monoclinic Y5ScNi2Zn4 (C2/m, monoclinic), +1% equibiaxial strain in (001) / r2SCAN+rVV10+SOC / mean density of states in a window of roughly ±0.4 eV centred on E_F 0.643 states/eV per atom
tetragonal MnPd4CuGa2 (P4/mmm, tetragonal) / LDA+SOC / mean density of states in a window of roughly ±0.4 eV centred on E_F 0.424 states/eV per atom / max. atomic spin moment m_s 3.557 μ_B / largest single-atom μ_orb (magnitude) 0.009 μ_B
monoclinic Sn6Se5 (C2/m, monoclinic), cell parameters taken from Pb6Se5 / PBEsol / mean density of states in a window of roughly ±0.4 eV centred on E_F 0.351 states/eV per atom
LaCuN3 (R-3m), on the lattice of LaCuO3 / LDA / mean density of states in a window of roughly ±0.4 eV centred on E_F 0.694 states/eV per atom
tetragonal Sc4NiIn3 (P4/mmm, tetragonal), spin polarization neglected / WC / mean density of states in a window of roughly ±0.4 eV centred on E_F 0.778 states/eV per atom
orthorhombic AuIn2 (Pnma, orthorhombic), -1% equibiaxial strain in (010) / PBEsol / mean density of states in a window of roughly ±0.4 eV centred on E_F 0.385 states/eV per atom / average in-plane normal stress (+ tensile, − compressive) -0.926 GPa
triclinic C12H12Cl4AuN2 (P-1, triclinic), pressure: 0.5 GPa / rVV10 / mean density of states in a window of roughly ±0.4 eV centred on E_F 0.107 states/eV per atom
cubic ordered Ta0.75Nb0.25FeCoGa (P-43m, cubic), pressure: 4 GPa / BEEF-vdW / mean density of states in a window of roughly ±0.4 eV centred on E_F 0.555 states/eV per atom / spin polarization near E_F 64.52 % / max. atomic spin moment m_s 0.586 μ_B
hexagonal WSn3S4Te4 (P-6m2, hexagonal), cell parameters taken from WMo3S4Te4 / r2SCAN+D3(BJ) / mean density of states in a window of roughly ±0.4 eV centred on E_F 0.408 states/eV per atom
RhZn13 (C2/m) / TASK / mean density of states in a window of roughly ±0.4 eV centred on E_F 0.176 states/eV per atom
orthorhombic TiCoSi (Pnma, orthorhombic), under uniaxial strain of -2% in the [100] direction / LAK / mean density of states in a window of roughly ±0.4 eV centred on E_F 0.703 states/eV per atom
hexagonal Hf6GeAs2 (P-62m, hexagonal), P-62m ordering, 42% unlike pairs / MVS / mean density of states in a window of roughly ±0.4 eV centred on E_F 0.373 states/eV per atom
monoclinic Pd3Fe7 (C2/m, monoclinic), spin polarization neglected / LDA / mean density of states in a window of roughly ±0.4 eV centred on E_F 1.903 states/eV per atom
monoclinic MgYPd4SnPb (C2/m, monoclinic) / LDA / mean density of states in a window of roughly ±0.4 eV centred on E_F 0.424 states/eV per atom
ZrCo5NiGe6 (Cmm2), +2% biaxial strain in the (010) plane, other dimensions held / r2SCAN / mean density of states in a window of roughly ±0.4 eV centred on E_F 0.688 states/eV per atom / spin polarization near E_F -27.72 % / max. atomic spin moment m_s 1.428 μ_B / average in-plane normal stress (+ tensile, − compressive) 6.418 GPa
CuF2 (I4/mmm) / PBEsol (remark: not the ground state) / mean density of states in a window of roughly ±0.4 eV centred on E_F 1.208 states/eV per atom / max. atomic spin moment m_s 0.664 μ_B; vs observed: CuF2 (P21/c): ordered moment = 0.75 μB (for Cu, at 1.9 K, by neutron diffraction, on a powder)